DFT results

In the lab, SrSe (NaCl type, Fm-3m) at ambient pressure shows a band gap of 3.81 eV (single crystal, 2 K, indirect, X conduction band to Γ valence band). At the SCAN level, rock-salt SrSe (Fm-3m) (at 8 GPa) shows a calculated energy band gap of 2.31 eV.
As measured, unstrained PtYSb (F-43m) has a volume of 23.05 Å³/atom (diffraction). At the r²SCAN+SOC level, half-Heusler PtYSb (-1% biaxial strain in the (001) plane) shows a cell volume per atom of 23.5 Å³/atom.
When Pd3V (I4/mmm) is measured, the volume is 14.34 Å³/atom (diffraction). According to CHGNet 0.3.0 (machine-learned potential), D022 Pd3V (#139) (remark: not the ground state) has a cell volume per atom of 14.8 Å³/atom.
Measurements on Pb2KBr5 (monoclinic, P21/c) find an optical gap of 3.46 eV (optical absorption edge). At the r2SCAN meta-GGA level, Pb2KBr5 (#140) shows a calculated energy band gap of 3.38 eV.
According to vdW-DF-C09, AlScN2 (#123) has a CBM effective mass of 0.22 m_0.
According to DFT (PBE), Ru2LaNaO6 (#123) has a D(E) averaged from about 0.2 eV below to about 0.2 eV above E_F of 0.696 states/eV per atom, a spin polarization ratio near the Fermi energy of 11.41 % and a largest on-site spin moment of 0.346 Bohr magnetons.
At the DFT (PBEsol) level, Al4SbPAs2 (#6) shows a hole effective mass m_h* harmonically averaged over directions of 0.239 m_0, a Voigt–Reuss–Hill shear modulus of 37.21 GPa, a Young's modulus E in the Hill approximation of 94.64 GPa, a Hill-averaged Poisson ratio of 0.272 and a Vickers hardness (empirical model) of 5.618 GPa.
According to PBE+D3(BJ), Mo2PS2 (#166) (at 6 GPa) has a (V − V_0)/V_0 of -5.951 %.
At the DFT (PBEsol) level, AlGa4YN6 (#8) shows a CBM effective mass of 0.21 m_0.
Experiment gives TiZrO4 (alloy, Pbcn) a band gap of 3.65 eV (diffuse reflectance at room temperature). At the r2SCAN meta-GGA level, TiZrO4 (#7) shows a calculated minimum vertical band gap of 3.352 eV.
At the r2SCAN meta-GGA level, a two-dimensional (2D) nanosheet of Mo2S3Se (+1.5% uniaxial strain along a shortest lattice vector) shows a lattice constant a of 3.265 Å, a lattice constant b of 5.545 Å, a mean nearest-neighbour distance of 2.421 Å, a geometric thickness (center to center of the outermost atoms) of 3.248 Å, a shortest Mo nearest-neighbour distance of 2.392 Å and a maximum distance from Mo to its first-shell neighbors of 2.535 Å.
At the DFT (PBE) level, MgSrF4 (#36) (-2% biaxial strain in the (001) plane) (remark: doubtful) shows a hole effective mass m_h* harmonically averaged over directions of 6.551 m_0.
According to r2SCAN meta-GGA, TaSi4C5 (#156) (-0.75% biaxial strain in the (0001) plane) has a D(E) averaged from about 0.2 eV below to about 0.2 eV above E_F of 0.266 states/eV per atom, an energy relative to the unstrained structure of 2.269 meV/atom and an average in-plane stress (tensile positive) of -4.184 GPa.
At the DFT (PBE) level, L10 NiZn (P4/mmm) (remark: without LO-TO splitting) shows a highest-frequency Γ mode without LO–TO splitting of 249 cm⁻¹.
Measurements on unstrained Nb2CAs (MAX phase, P63/mmc) find a band gap of 0 eV (a metal, no gap). According to WC, Nb2CAs MAX phase (#194) (+1.2% biaxial strain in the (0001) plane) has a calculated energy band gap of 0.00 eV.
At the r²SCAN+rVV10 level, alpha-MoHg2O4 (#15) shows a cell volume per atom of 16.1 Å³/atom.
At the DFT (PBE) level, PbTi2SnS6 (P4/mmm) (remark: doubtful) shows a D(E) averaged from about 0.2 eV below to about 0.2 eV above E_F of 0.311 states/eV per atom.
At the DFT (PBEsol) level, AlGaAsSb (#160) (-1% uniaxial strain along [0001]) shows a lattice constant a of 4.180 Å, a lattice parameter c of 20.28 Å, a density of 4.763 g/cc, a mean nearest-neighbour distance of 2.501 Å, a shortest Sb nearest-neighbour distance of 2.591 Å and a maximum distance from Sb to its first-shell neighbors of 2.654 Å.
According to DFT (PBEsol), Pt8GeSi3 (P2/m) (+0.5% biaxial strain in the (001) plane) has a maximum distance from Si to its first-shell neighbors of 2.490 Å and a perpendicular strain ε_⊥ along the (001) normal of -0.489 %.
As measured, RuNb (P4/mmm) has a = 3.106 Å (β' martensite, tetragonal, intermediate-temperature phase). According to DFT (PBE), tetragonal RuNb has a lattice constant a of 3.054 Å, a lattice parameter c of 3.414 Å, a density of 10.12 g/cc, a mean nearest-neighbour distance of 2.752 Å, a shortest Ru nearest-neighbour distance of 2.752 Å and a maximum distance from Ru to its first-shell neighbors of 3.414 Å.
According to PET-OMAD-S (machine-learned potential), HgCd2SeTe2 (#119) has a stiffness matrix element C44 of 18.40 GPa, a Hill-averaged Poisson ratio of 0.370, a speed of sound (longitudinal, polycrystalline) of 3.024 km s⁻¹, a v_t (polycrystal) of 1.375 km s⁻¹ and a Θ_D (elastic) of 145.0 K.
At the MACE-MPA-0 (machine-learned potential) level, AlInPAs (#25) (+0.75% biaxial strain in the (001) plane) shows a cell volume per atom of 24.9 Å³/atom.
According to GFN1-xTB (tight binding), Mo3WSe8 (Pmm2) (-0.75% biaxial strain in the (010) plane) has a cell volume per atom of 19.5 Å³/atom.
According to DFT (PBEsol), ZnMnSSe (R3m) has a D(E) averaged from about 0.4 eV below to about 0.4 eV above E_F of 0.245 states/eV per atom and a largest on-site spin moment of 4.045 Bohr magnetons.